Simulation summary

formula, symmetry, case, method, remark, result, measured
alpha-dilithium oxide, -, +2.25% [001]/[110] shear strain, DFT (r2SCAN), -, frequency of the lowest Γ-point optical mode (negative values denote imaginary frequencies) 440.1 1/cm; direction-averaged optical dielectric constant 2.736; mean long-wavelength refractive index 1.654, "unstrained Li2O (Fm-3m): electronic permittivity = 2.68 (infrared reflectivity); unstrained Li2O (antifluorite (C1), Fm-3m): refractive index = 1.644 (at 589 nm)"
AlGe₂Sb, "I4̄2d, #122", -0.8% equibiaxial strain in (001), MS1, -, E_strained − E_unstrained 1.228 meV per atom; direction-averaged in-plane stress σip (positive for tension) -0.912 GPa, -
IrO2, P42/mnm, -, DFT-PBEsol, -, "electronic DOS in a window of about ±0.4 eV centered on the Fermi energy 0.462 states/eV per atom; ħω_p (directional average) 3.954 eV; bare in-plane plasma frequency ωp,ab 4.264 eV; c-axis Drude plasma frequency 3.243 eV; direction-averaged ρλ 11.82 10⁻¹⁶ Ω m²; ρλ perpendicular to the c-axis 10.58 10⁻¹⁶ Ω m²", -
ZrGeO4, I41/a, -, DFT-PBEsol, -, theoretical direct band gap 4.018 eV, -
Sn₂Ge₅Pb, "R3m, #160", -, optB88-vdW, -, theoretical E_gap 0.0 eV, -
BeCdSe₂, "Cm, #8", -2.25% biaxial (010) strain at constant perpendicular cell length, DFT (r2SCAN), -, theoretical direct band gap 2.290 eV, -
SrCoRuGe₂, "I4̄m2, #119", -, hybrid DFT (HSE06), -, mean atomic volume 18 Å3/atom, -
Ba10InGa, I4/mmm, -, DFT (r2SCAN), -, density 3.840 g cm⁻³; ⟨dNN⟩ 3.939 angstrom; a-axis lattice constant 6.072 angstrom; c lattice constant 36.55 angstrom; mean bond length at the Ga site for 8-fold coordination 3.584 angstrom; mean bond length at the In site for 8-fold coordination 3.584 angstrom, -
SnSiGe₂, "P4̄m2, #115", under an applied pressure of 0.5 GPa, DFT-PBEsol, -, mean atomic volume 24 Å3/atom, -
L12 TiPt₃, "Pm3̄m, #221", -, DFT-PBEsol, without LO-TO splitting, top zone-centre optical mode 178 1/cm, -
GaIn₃As₂PSb, "Pm, #6", -, DFT (r2SCAN), -, density 5.319 g cm⁻³; ⟨dNN⟩ 2.574 angstrom; a-axis lattice constant 7.431 angstrom; b 4.287 angstrom; c lattice constant 7.456 angstrom; conventional-cell β 109.6 °, -
FeCo, "Amm2, #38", -, MACE-MPA-0 (machine-learned potential), without LO-TO splitting, top zone-centre optical mode 215 1/cm, -